{"compound": "Mg5Al6O14", "space_group": "P-1", "system": "temperature: 300", "method": "DFT (r2SCAN)", "lattice thermal conductivity along c at 300 K by the Boltzmann equation in r2SCAN [W/(m K)]": 11.33}
{"compound": "BeGa2GeN4", "space_group": "No. 31", "system": "temperature: 300", "method": "DFT (r2SCAN)", "lattice thermal conductivity along c at 300 K by the Boltzmann equation in r2SCAN [W/(m K)]": 70.88}
{"compound": "ScSbO4", "space_group": "No. 109", "system": "temperature: 300", "method": "DFT (r2SCAN)", "lattice thermal conductivity along c at 300 K by the Boltzmann equation in r2SCAN [W/(m K)]": 22.07}
{"compound": "ScTi4Ni4CuSn5", "space_group": "R3m", "system": "temperature: 300", "method": "DFT (r2SCAN)", "lattice thermal conductivity along c at 300 K by the Boltzmann equation in r2SCAN [W/(m K)]": 9.93, "rise in the lattice thermal conductivity in r2SCAN at 300 K with one isotope of each element [%]": 3.3}
{"compound": "CaAs2O6", "space_group": "No. 162", "system": "temperature: 300", "method": "DFT (r2SCAN)", "lattice thermal conductivity along c at 300 K by the Boltzmann equation in r2SCAN [W/(m K)]": 7.79}
{"compound": "BeAl2S4", "space_group": "No. 227", "system": "temperature: 300", "method": "DFT (r2SCAN)", "lattice thermal conductivity along c at 300 K by the Boltzmann equation in r2SCAN [W/(m K)]": 14.25}
{"compound": "BeAl2Se4", "space_group": "No. 82", "system": "temperature: 300", "method": "r2SCAN+rVV10", "lattice thermal conductivity along c at 300 K by the Boltzmann equation in r2SCAN [W/(m K)]": 17.03}
{"compound": "CuBO2", "space_group": "No. 119", "system": "temperature: 300", "method": "DFT (r2SCAN)", "lattice thermal conductivity along c at 300 K by the Boltzmann equation in r2SCAN [W/(m K)]": 59.48}
{"compound": "alpha-silicon nitride", "system": "temperature: 300", "method": "DFT (r2SCAN)", "lattice thermal conductivity along c at 300 K by the Boltzmann equation in r2SCAN [W/(m K)]": 179.09, "experimental value": "thermal conductivity = 59 W/(m K) (300 K)"}
{"compound": "LiCuTe", "space_group": "F-43m", "system": "temperature: 300", "method": "DFT (r2SCAN)", "lattice thermal conductivity along c at 300 K by the Boltzmann equation in r2SCAN [W/(m K)]": 5.12}
{"compound": "NaLaAlSbO6", "space_group": "No. 146", "system": "temperature: 300, grain: 20", "method": "DFT (r2SCAN)", "lattice thermal conductivity along c at 300 K by the Boltzmann equation in r2SCAN [W/(m K)]": 3.86}
{"compound": "Ge2SiO6", "space_group": "No. 136", "system": "temperature: 300", "method": "DFT (r2SCAN)", "lattice thermal conductivity along c at 300 K by the Boltzmann equation in r2SCAN [W/(m K)]": 42.39}
{"compound": "zinc-blende cadmium sulfide", "system": "temperature: 300, grain: 50", "method": "DFT (r2SCAN)", "lattice thermal conductivity along c at 300 K by the Boltzmann equation in r2SCAN [W/(m K)]": 14.92, "share of the lattice thermal conductivity in r2SCAN at 300 K that is left in grains of 50 nm [%]": 32, "experimental value": "CdS (phase not stated): thermal conductivity = 20 W/(m K) (along c, 300 K, impurities at least 1e16 cm-3)"}
{"compound": "MgAu2HfS4", "space_group": "No. 10", "system": "temperature: 300", "method": "DFT (r2SCAN)", "lattice thermal conductivity along c at 300 K by the Boltzmann equation in r2SCAN [W/(m K)]": 4.86}
{"compound": "CaPt3O6", "space_group": "No. 65", "system": "temperature: 300, grain: 1000", "method": "DFT (r2SCAN)", "lattice thermal conductivity along c at 300 K by the Boltzmann equation in r2SCAN [W/(m K)]": 50.34}
{"compound": "Be3Se2S", "space_group": "No. 36", "system": "temperature: 300", "method": "DFT (r2SCAN)", "lattice thermal conductivity along c at 300 K by the Boltzmann equation in r2SCAN [W/(m K)]": 46.44}